Simulation summary

HSE06 predicts that ZnNi3La2Sb4 (P-4m2, tetragonal) (uniaxial strain ε = +1% along [110]) has a calculated E_g of 0.0 eV. TM gives PdS5 (C2/m, monoclinic) a calculated E_g of 0.4 eV. SCAN predicts that Ag4PtSc5 (P4/mmm, tetragonal) has a calculated E_g of 0.0 eV. N12 predicts that NiRu4Si5 (C2/m, monoclinic) has a calculated E_g of 0.0 eV. MS2 gives Cs2K4I5Br (Amm2) (+1.8% shear strain between [001] and [010]) a calculated E_g of 4.4 eV. HSE06 gives ordered Sr0.5Ca0.5O2 (C2/m, monoclinic) a calculated E_g of 4.3 eV. HSE06 gives Ni4RuCo3Si4 (P-1, triclinic) (+2% (100) biaxial strain) a calculated E_g of 0.0 eV. HSE06 gives Ni2FeSe4 (C2/m, monoclinic) (uud state) a calculated E_g of 0.0 eV. In experiments on Ni2FeSe4 (C2/m), the band gap is 0 eV (metallic, no gap). HSE06 predicts that H8NC3Cl (P21/c) (+2.4% uniaxial strain along [010], other dimensions held) has a calculated E_g of 6.9 eV. B3LYP gives In2Al4As5P (P3m1) a calculated E_g of 2.0 eV. LDA predicts that Sn4CuLiZrHf (Pmm2, orthorhombic) has a calculated E_g of 0.0 eV. HSE06 predicts that kesterite-type CZTS (pressurized to 8 GPa) has a calculated E_g of 1.7 eV. GLLB-SC gives Zn2SrBaCl8 (I-4, tetragonal) a calculated E_g of 7.5 eV. HSE06 predicts that SnPbSe2 (Amm2, orthorhombic) has a calculated E_g of 0.8 eV. HSE06 gives Mo2Ca2NO5 (P4/mmm, tetragonal) a calculated E_g of 0.0 eV. rev-vdW-DF2+SOC predicts that Pt2VS6 (P-3m1, trigonal) (pressurized to 8 GPa) has a calculated E_g of 0.0 eV. HSE06+D3(BJ) gives TaNb2MoS8 (Pmm2) (at 0.5 GPa) a calculated E_g of 0.0 eV. HISS predicts that Zr2TiCo2Si3 (Cmc21) (-1% biaxial strain in the (001) plane) has a calculated E_g of 0.0 eV. GW (G0W0 from r2SCAN) gives Cr2OSBr2 (Pmmn) (at 1 GPa) a calculated E_g of 2.2 eV. OFR2 gives Ni9Rh2Cr (P4/mmm, tetragonal) a calculated E_g of 0.0 eV. PBEsol gives Al2Ni4IrRuC (P4/mmm, tetragonal) a calculated E_g of 0.0 eV. PBE0 gives YbRbSe2 (P63/mmc, hexagonal) (remark: 4f levels left out) a calculated E_g of 3.6 eV. GW (G0W0 from r2SCAN) gives VRb3Te4 (I-43m, cubic) (same cell size and shape as K3VTe4) a calculated E_g of 2.1 eV. vdW-DF-cx gives InTlKF7 (Immm, orthorhombic) (Imm2 ordered phase, 100% dissimilar pairs) a calculated E_g of 2.5 eV. HISS gives BiGd4SbN4 (P4/mmm, tetragonal) a calculated E_g of 0.0 eV. HSE06 predicts that Ru2SrS6 (P-31m, trigonal) has a calculated E_g of 0.6 eV. r2SCAN+D3(BJ)-ATM predicts that GaInCd2Ag2 (Pm, monoclinic) (+3.6% equibiaxial strain in (001), other strain components zero) has a calculated E_g of 0.0 eV. B3LYP gives Mg2Ge5ZnO8 (P4mm, tetragonal) a calculated E_g of 1.7 eV. r2SCAN predicts that Co8Fe2WNb (P-4m2, tetragonal) (+1.5% (100) biaxial strain) has a calculated E_g of 0.0 eV. HSE06 predicts that Ga2Li2SiS6 (Cc, monoclinic) has a calculated E_g of 3.7 eV. HSEsol gives NbV2TiO8 (C222, orthorhombic) a calculated E_g of 0.0 eV. HSEsol gives Ru4Nb4CN3 (Amm2, orthorhombic) a calculated E_g of 0.0 eV.